- ordered AlP0.5As0.5 (space group R3m, No. 160): GFN1-xTB (tight binding) (remark: without LO-TO splitting) ω_max(Γ) 393 1/cm
- 1T-PtSe2 (space group P-3m1), at 2 GPa: PBE+D3(BJ) (remark: without LO-TO splitting) ω_max(Γ) 219 1/cm
- diamond (carbon): PBE (remark: without LO-TO splitting) ω_max(Γ) 1291 1/cm [experiment: highest zone-centre phonon = 1332 cm⁻¹ (diamond, single crystal, T2g, Raman)]
- 2H-silicon carbide, +1.5% biaxial strain in (0001), no Poisson relaxation: EDIP (force field) (remark: without LO-TO splitting) ω_max(Γ) 1087 1/cm [experiment: unstrained SiC (3-layer polytype, F-43m): highest zone-centre phonon = 795 cm⁻¹ (Raman)]